DFT results

Q: What does SCAN give for HfCr3Al2C2 [P3m1]?
A: The calculated band gap is 0.00 eV.

Q: What does HSE06+D3(BJ) give for Hf2NbTe6 [P-31m] (P-31m-type order, 67% pairs of dissimilar atoms)?
A: The calculated band gap is 0.00 eV.

Q: What does rVV10 give for SnSSe [Pccm]?
A: The calculated band gap is 1.04 eV.
When SnSSe (alloy, P-3m1) is measured, the band gap is 1.59 eV (nanostructure, diffuse reflectance).

Q: What does PBEsol give for HfMn2Ni9 [I4/mmm] (I4/mmm order with 56% unlike pairs)?
A: The calculated band gap is 0.00 eV.

Task: estimate the TM result for CaNi2Ga [P63/mmc] (on the lattice of LaNi2Ga).
Answer: calculated band gap 0.00 eV

Q: What does BEEF-vdW give for CoGaAl [P42/mmc]?
A: The calculated band gap is 0.00 eV.

Task: estimate the HSE06+D3(BJ) result for A7 P [R-3m] (-1% biaxial strain parallel to (0001)).
Answer: calculated band gap 0.00 eV
As measured, unstrained P (black phosphorus (orthorhombic), Cmce) has a band gap of 0.33 eV (4.4 K, scanning tunneling spectroscopy).

Q: What does HSE06 give for HfZrS2 [Pmma]?
A: The calculated band gap is 0.00 eV.

Q: What does r2SCAN give for InAl5P2Sb4 [Cm]?
A: The calculated band gap is 0.72 eV.

Q: What does HSE06 give for Y2Zn2Cu [C2/m]?
A: The calculated band gap is 0.00 eV.

Q: What does LAK give for Sc3Pd2Ga4 [P-6]?
A: The calculated band gap is 0.00 eV.

Task: estimate the HSE06 result for CaPdPO6 [P312] (lattice fixed to that of BaPdPO6).
Answer: calculated band gap 0.00 eV